Within LDA, tetragonal ordered Cs₀.₂₅K₀.₂₅Rb₀.₅MgP [I4mm] is found to have a mean atomic volume of 25.7 A^3/atom.
Within HISS, cubic InCuAgSc [F4̄3m] (+1% isotropic strain within the (001) plane) is found to have a mean atomic volume of 18.0 A^3/atom.
tetragonal Ru₂ScGeP [I4mm] was studied in r2SCAN, where its mean atomic volume equals 15.7 A^3/atom.
BaIrNiAu [R3m] was studied in HSE06, where its mean atomic volume equals 23.0 A^3/atom.
Within r2SCAN, orthorhombic VBaN₃ [Cmcm] is found to have a mean atomic volume of 15.6 A^3/atom.
Within MACE-MPA-0+D3(BJ) (machine-learned potential), monoclinic Ga₂Na₂OSe₃ [C2] is found to have a mean atomic volume of 21.7 A^3/atom.
Within r2SCAN+D3(BJ)-ATM, post-perovskite SnCaO₃ is found to have a mean atomic volume of 12.1 A^3/atom. In the lab, SnCaO3 (Pm-3m) shows a volume of 10.97 Å³/atom (diffraction).
Within PBEsol, tetragonal PdRhTi₄ [P4/mmm] is found to have a mean atomic volume of 15.2 A^3/atom.
Within PBEsol, trigonal VRuTa₃N₅ [P3m1] is found to have a mean atomic volume of 10.2 A^3/atom.
Within PET-OMat-S (machine-learned potential), monoclinic ordered Ba₂Zn₀.₅Cd₀.₅As₂ [Cm] (remark: doubtful: this method may have relaxed the cell to another structure than the given one) is found to have a mean atomic volume of 33.2 A^3/atom.
Within MEAM (force field), bcc Nb is found to have a mean atomic volume of 18.0 A^3/atom. When it is measured, the volume is 18.07 Å³/atom (diffraction).
rhombohedral In₂Sc₂YN₅ [R3̄m] (-2.25% isotropic strain within the (0001) plane) was studied in PET-OMAD-S+D3(BJ) (machine-learned potential), where its mean atomic volume equals 11.7 A^3/atom.
orthorhombic InRh₃Mg₂ [Cmmm] (under uniaxial strain of -2.25% in the [100] direction) was studied in optB88-vdW, where its mean atomic volume equals 15.5 A^3/atom.
Within r2SCAN+SOC, orthorhombic Nb₅TaAs₂P₄ [Imm2] is found to have a mean atomic volume of 16.5 A^3/atom.
Within r2SCAN, orthorhombic Bi₅Sn₂Hf₄Sb [Fmm2] is found to have a mean atomic volume of 25.5 A^3/atom.
Within vdW-DF2, Rb2Li2OBr2 [I4/mmm] is found to have a mean atomic volume of 25.7 A^3/atom.